When CsMo2Br6Cl [I41/amd] is calculated with r²SCAN+U+rVV10, the volume is 30 Å^3/atom.

When SrVI6 [R3] is calculated with r²SCAN+rVV10, the maximum magnetic moment on an individual atom is 1.37 μ_B, the volume magnetization μ0M is 0.04 T and the FM stabilisation energy against the most favourable competing order is 5 meV per magnetic atom.

We ran r²SCAN on TlFeO2 [R3, No. 146] and found that its maximum magnetic moment on an individual atom is 3.54 μ_B, its volume magnetization μ0M is 0.00 T and its FM stabilisation energy against the most favourable competing order is -379 meV per magnetic atom.

We ran r²SCAN+rVV10 on Ba2Cu2MgS4 [Fddd, No. 70] and found that its volume is 22 Å^3/atom.

We ran r²SCAN, fully quasi-harmonic on Th2TiGeO8 [I-4m2, No. 119] and found that its direction-averaged CLTE at 300 K (full QHA with r2SCAN) is 2.5 10⁻⁶/K.

When ZrTiNbCu [P4/nmm, No. 129] is calculated with r²SCAN+rVV10, the volume is 17 Å^3/atom.

We ran HSE on Lu2O2Se (lutetium oxyselenide) [P-3m1, No. 164] and found that its calculated smallest direct gap is 3.14 eV.

When Cu3Fe2Te2O12 [P1, No. 1] is calculated with r²SCAN, the maximum magnetic moment on an individual atom is 3.85 μ_B and the volume magnetization μ0M is 0.00 T.

We ran r²SCAN on Na4Mg(CN2)3 [Im-3m, No. 229] and found that its volume is 12 Å^3/atom.

We ran r²SCAN+rVV10 on PaOBrF2 [C2/m, No. 12] and found that its magnetic moment is 0.0 Bohr magnetons per atom.

We ran r²SCAN on Gd3Mg [I4/mmm, No. 139] and found that its volume is 31 Å^3/atom.

We ran HSE on La2SeS2 [Pnma] and found that its enthalpy of formation is -2.4 eV per atom.

We ran r²SCAN on Na2(N3)F [C2/c] and found that its enthalpy of formation is -1.1 eV per atom.

When NaAlSe2 [I4/mcm, No. 140] is calculated with r²SCANh, the calculated smallest direct gap is 3.83 eV, the mass per unit volume is 3.74 g cm⁻³ and the energy above the lowest-energy combination of other phases is 24 meV/atom.

We ran PBEsol+DMFT at 600 K with a fixed double counting on Hf2Co7 [Fmmm, No. 69] (double counting: fixed, kelvin: 600) and found that its relative DMFT spectral weight of the magnetic ions at the poorer gap edge (taken as 0 for no gap or a gap set by a wide band) is 0.0 %.

When K2ThF6 [P-62m] is calculated with r²SCAN+rVV10, the modulus of rigidity is 24 GPa and the E-modulus is 62 GPa.

When Ba4P2O [Cmce] is calculated with r²SCAN, the calculated smallest direct gap is 1.27 eV.

When DyPtSi [Pnma, No. 62] is calculated with r²SCAN (remark: 4f moments left out), the magnetic moment is 0.0 Bohr magnetons per atom.

We ran r²SCAN on NiRhP [P-62m, No. 189] and found that its magnetic moment is 0.0 Bohr magnetons per atom.

When NH4ReO4 [I41/a, No. 88] is calculated with GGA-PBE, the enthalpy of formation is -1.1 eV per atom. As measured, NH4ReO4 (I41/a) has a formation enthalpy of -945.6 kJ/mol (298 K).

When KLiWO4 (potassium lithium tungstate) [P63, No. 173] is calculated with HSE, the calculated smallest direct gap is 6.30 eV.

We ran HSE on Cs2CaSi4 [Cmcm] and found that its calculated smallest direct gap is 1.82 eV.

We ran PBEsol, at 300 K with vibrations on alpha-lithium metaaluminate [R-3m, No. 166] and found that its finite-temperature volume V at 300 K (DFT-PBEsol, vibrations included) is 8.21 Å^3/atom. When LiAlO2 (P41212) is measured, the volume is 10.43 Å³/atom (345 K, diffraction).

When La13Sm3Mg4Cu4 [R3m, No. 160] is calculated with the Hubbard-I limit (on PBEsol, with multiplets scaled to measurement), the f-ion oxidation state (Hubbard-I) is 3 and the Hubbard-I charge-transfer energy ΔCT (filled bands → f shell) is 0.5 eV.

When TlHg2F3 [P4/nmm, No. 129] is calculated with GGA-PBE, the calculated band gap is 2.1 eV.

When ZnHfF6 [P42/m, No. 84] is calculated with r²SCAN, the magnetic moment is 0.0 Bohr magnetons per atom.

We ran r²SCAN on Sr2Rh3Pb [R-3m, No. 166] and found that its mass per unit volume is 9.05 g cm⁻³, its E_coh per atom is 4.16 eV per atom and its DOS(EF) is 0.59 per eV per atom.

We ran r²SCAN+rVV10 on Sr3Ir2O9 [Cm] and found that its magnetic moment is 0.0 Bohr magnetons per atom.

When K2HgS2 [I4/mmm, No. 139] is calculated with r²SCAN, the mass per unit volume is 3.36 g cm⁻³, the energy above the lowest-energy combination of other phases is -59 meV/atom and the E_coh per atom is 2.63 eV per atom.

We ran r²SCAN on Sc3Zr3N2S4 [P-6m2, No. 187] (remark: the magnetic order is undecided) and found that its magnetic moment is 0.0 Bohr magnetons per atom.

When YCuPb [P63mc, No. 186] is calculated with GGA-PBE, the enthalpy of formation is -0.4 eV per atom.

When Ra2BaUO6 [Fm-3m] is calculated with DD-r²SCANH with spin-orbit coupling, the calculated band gap is 4.5 eV.